Crystal; Space group; Case; Functional; Result; experimental value
InS; Pnnm; -; r²SCAN; "lattice parameter a 4.707 Å; lattice parameter b 10.66 Å; unit-cell edge length c 3.963 Å; mass density 4.907 g/cm3; mean nearest-neighbor separation 2.525 Å; minimum first-shell distance around S 2.525 Å"; a = 4.443, b = 10.642, c = 3.94 Å (diffraction, on the paper's own axes), density 5.18 g/cm³
wurtzite InAs; P63mc; +2% uniaxial strain along [11-20]; r²SCAN; "lattice parameter a 4.308 Å; unit-cell edge length c 7.060 Å; mass density 5.481 g/cm3; mean nearest-neighbor separation 2.644 Å; minimum first-shell distance around As 2.644 Å; maximum distance from As to its first-shell neighbors 2.658 Å"; "unstrained InAs (F-43m): density 5.68 g/cm³ (300 K); unstrained InAs (wurtzite, P63mc): a = 4.274 Å"
ZrTi₂Ru₃; P4/mmm; -; r²SCAN; "lattice parameter a 3.130 Å; unit-cell edge length c 9.418 Å; mass density 8.822 g/cm3; mean nearest-neighbor separation 2.694 Å"; -
Pb₂Sn₂SeTe₃; R3m; -0.5% equibiaxial strain in (0001); HSE06; "lattice parameter a 4.460 Å; unit-cell edge length c 44.59 Å; mass density 7.221 g/cm3; mean nearest-neighbor separation 3.092 Å; minimum first-shell distance around Se 2.964 Å; maximum distance from Se to its first-shell neighbors 3.212 Å"; -
SrCaS₂O₈; P3̄m1; -; HSE06; "lattice parameter a 5.287 Å; unit-cell edge length c 7.426 Å; mass density 2.954 g/cm3; mean nearest-neighbor separation 1.641 Å"; -
Al₃PAs₂; Imm2; at 2 GPa; r²SCAN; "lattice parameter a 3.936 Å; lattice parameter b 11.80 Å; unit-cell edge length c 5.560 Å; mass density 3.366 g/cm3; mean nearest-neighbor separation 2.383 Å; minimum first-shell distance around Al 2.355 Å"; -
Y3PdCu2; P4/mmm; -; r²SCAN; "lattice parameter a 3.483 Å; unit-cell edge length c 10.40 Å; mass density 6.583 g/cm3; mean nearest-neighbor separation 3.008 Å"; -
NaO2Cl; C2/c; -; PBEsol; "lattice parameter a 6.523 Å; lattice parameter b 6.450 Å; unit-cell edge length c 6.447 Å; mass density 2.496 g/cm3; mean nearest-neighbor separation 1.783 Å; lattice angle β of the conventional cell 117.5 deg"; b = 6.442 Å (diffraction, on the paper's own axes), density 2.468 g/cm³